DFT results

With r2SCAN+rVV10, we obtain for hexagonal Y(OH)3 (P63/m) a V/N of 8.5 Å³ per atom. In the lab, Y(OH)3 (P63/m) shows a volume of 8.59 Å³/atom (diffraction). With r2SCAN+U, we obtain for FeTiO3F (P21) a largest site-resolved magnetic moment of 3.92 μB and an energy of the lowest non-ferromagnetic order relative to the ferromagnetic state of -85 meV per magnetic atom. Calculations on Sn₃S₅ (P1̄, no. 2) with r2SCAN+rVV10 yield a ρ of 4.32 g/cm³, an energy relative to competing phases of 70 meV atom⁻¹ and a cohesive energy per atom of 3.67 eV per atom. With r2SCAN+U, we obtain for Cd₂Mn₃O₈ (C2/m, no. 12) an E_f of -1.76 eV per atom. Calculations on La₂MgGeO₆ (R3, no. 146) with r2SCAN+U yield a ρ of 6.64 g/cm³ and an energy relative to competing phases of 44 meV atom⁻¹. With r²SCAN, we obtain for InGe₃N₅ (Cc, no. 9) a ρ of 5.65 g/cm³, an energy relative to competing phases of 133 meV atom⁻¹ and a cohesive energy per atom of 4.24 eV per atom. Calculations on alpha-dinitrogen tetraoxide with r2SCAN+U+rVV10 yield an E_f of -0.27 eV per atom. Calculations on NbSe₅ (Cmcm, no. 63) with r2SCAN+DMFT at 600 K with a fixed double counting, paramagnetic yield a DMFT gap in the paramagnetic phase of 0.0 eV, a DMFT mass enhancement of 1.06, a DMFT electronic specific heat coefficient per formula unit of 4.0 mJ/(mol K²), a largest unscreened (instantaneous) local moment along one axis within DMFT of 1.66 μB and a DMFT long-time local moment along one axis in the paramagnetic state, maximum over sites of 0.08 μB. Calculations on Zn₂RhIr₃S₈ (P4̄3m, no. 215) with r²SCAN yield a net magnetization of 0.00 μB/atom. Calculations on HfTiMn₃Si (P6₃mc, no. 186) with r²SCAN (remark: the magnetic order is undecided) yield a net magnetization of 0.21 μB/atom. Calculations on Ba4MgAgSi2 (I4/mcm) with r²SCAN yield an excess of the DOS just below E_F over the DOS just above E_F of -31 % and a density of states on the low-DOS side of the Fermi energy of 0.39 per eV per atom. Calculations on Ba3Pb4Ge2 (P-3m1) with r²SCAN yield a net magnetization of 0.00 μB/atom. With HSE06, we obtain for CuNiMoO₅ (C2/c, no. 15) a calculated band gap of 2.73 eV. With r²SCAN, we obtain for BaCO3 (P-62m) a ρ of 4.46 g/cm³, an energy relative to competing phases of 393 meV atom⁻¹ and a cohesive energy per atom of 5.69 eV per atom. Experimentally, BaCO3 (Pnma) has a density of 4.3 g/cm³ (288 K). Calculations on Nb₂V₅O₁₀ (011̄) (P1̄, no. 2) with r²SCAN yield a specific surface energy of 1.06 J/m2. With r2SCAN+rVV10, we obtain for MnScAlSe4 (P3m1) a ρ of 4.34 g/cm³ and a cohesive energy per atom of 4.43 eV per atom. Calculations on AlGe (Pbca, no. 61) with r²SCAN yield an E_f of 0.06 eV per atom. With r²SCAN, we obtain for Ba₂Pd₆InB (Fm3̄m, no. 225) a net magnetization of 0.00 μB/atom. Calculations on Y₆MnTe₂ (P6̄2m, no. 189) with r²SCAN yield a net magnetization of 0.07 μB/atom. Calculations on V3In2Sn5 (Amm2) with r²SCAN yield a ρ of 6.46 g/cm³, an energy relative to competing phases of 46 meV atom⁻¹, a cohesive energy per atom of 3.55 eV per atom and a density of states at the Fermi level of 0.20 per eV per atom. Calculations on Nb₆WBi (111) (F4₁32, no. 210) with r²SCAN yield a vacuum work function of 3.75 eV. Calculations on TiGeRuO₆ (P1̄, no. 2) with r²SCAN yield a V/N of 10.1 Å³ per atom. With r2SCAN+rVV10, we obtain for V3Sb4 (C2/m) a net magnetization of 0.00 μB/atom. With a test of r2SCAN+U's magnetic order (no splitting calculated), we obtain for vanadium(IV) oxide (VO₂) (C2/c, no. 15) (remark: not an altermagnet) a mean AM spin splitting at the HSE06 level of 0.000 eV. With r²SCAN, we obtain for AuRhO2 (R-3m) a bulk elastic modulus of 189 GPa. Calculations on Sr₂Gd₂O₅ (Pbam, no. 55) with r²SCAN yield an E_f of -3.36 eV per atom. With r2SCAN+rVV10, we obtain for Bi2SO5 (C2) a V/N of 14.2 Å³ per atom. Calculations on Mn2Au2Te (P4/nmm) with r2SCAN+rVV10 yield an E_f of -0.19 eV per atom. With r2SCAN+rVV10, we obtain for SrSnAs2 (I-42d) an E_f of -0.67 eV per atom. With r²SCAN, we obtain for Be₄SiO₃N₂ (Cmc2₁, no. 36) a G of 164 GPa and an E-modulus of 395 GPa. Calculations on Cu₄Bi₂O (P2₁, no. 4) with r2SCAN+rVV10 yield a net magnetization of 0.00 μB/atom. With r²SCAN, we obtain for the (10-13) surface of Zr2AlN (P63/mmc) a specific surface energy of 1.86 J/m2.